Simulation summary

tetragonal IrCuAl4 (No. 97) by PET-OMAD-S (machine-learned potential) => average volume per atom 15.0 Å³/atom
hexagonal ScAuGe (No. 186), (0001) biaxial strain, ε∥ = +1%, ε⊥ = 0 by DFT-PBEsol (remark: doubtful) => 300 K lattice-scattering resistivity in the basal plane 47.92 μΩ·cm, c-axis electron-phonon resistivity at 300 K 126.9 μΩ·cm, electron-phonon coupling strength λ 0.198, conduction-electron mean free path at 300 K 37.84 nm; vs lab value: unstrained ScAuGe (P63mc): resistivity 60 μΩ cm (polycrystal, 300 K)
B1 sodium hydride by DFT (LDA) => average volume per atom 12.9 Å³/atom; vs lab value: volume 14.53 Å³/atom (diffraction)
trigonal BaAlGeH (No. 156) by PBE+D3(BJ) (remark: without LO-TO splitting) => highest phonon wavenumber at q = 0 (without LO–TO splitting) 1271 cm⁻¹; vs lab value: highest zone-centre phonon 1250 cm⁻¹ (powder, infrared and inelastic neutron scattering)